DFT results

Task: estimate the r²SCANh result for monoclinic KInP2S7 (C2).
Answer: theoretical energy band gap 3.19 eV

Q: What does rev-vdW-DF2 give for trigonal SrAlGeH (P3m1)?
A: The cell volume per atom is 19.7 Å3/atom.

Q: What does PET-MAD-S 1.6 (machine-learned potential) give for rhombohedral B4NPSb2 (R3m)?
A: The enthalpy of formation is 0.40 eV/atom.

Task: estimate the WC result for TiAl3N4 (Pm-3m) (on the lattice of Al3InN4).
Answer: magnetic moment 0.01 μ_B/atom

Q: What does HSE03 give for orthorhombic CoPd2 (Cmcm)?
A: The theoretical energy band gap is 0.00 eV.

Task: estimate the PBEsol result for cubic potassium hexachlorotantalate(IV) (K2TaCl6) (Fm-3m) ((110) biaxial strain, ε = +1%).
Answer: cell volume per atom 26.1 Å3/atom
In the lab, unstrained K2TaCl6 (Fm-3m) shows a volume of 27.72 Å³/atom (293 K, diffraction).

Q: What does N12 give for C16H4I4Sb4 (P-1) (at 1.5 GPa)?
A: The density of states within about 0.4 eV of the Fermi energy is 0.064 states/eV per atom.

Q: What does B1WC give for monoclinic ordered Sn0.5Ge0.5Se (C2/m) (uniaxial strain ε = +2% along [0001])?
A: The theoretical energy band gap is 0.38 eV.

Task: estimate the r2SCAN result for monoclinic ZnCdVN3 (Cm).
Answer: directionally averaged hole effective mass (harmonic mean) 1.188 mₑ and median photon energy of the optical transitions 4.681 eV

Q: What does r2SCAN give for trigonal FeCoSi (P3m1) (+2% biaxial (11-20) strain at constant perpendicular cell length)?
A: The magnetic moment is 1.00 μ_B/atom.

Task: estimate the HSE06 result for hexagonal Zr2PbP (P6_3/mmc).
Answer: theoretical energy band gap 0.00 eV

Task: estimate the PBEsol result for K2CdSnBr6 (R3) (remark: without LO-TO splitting).
Answer: highest Γ-point phonon frequency 157 cm^-1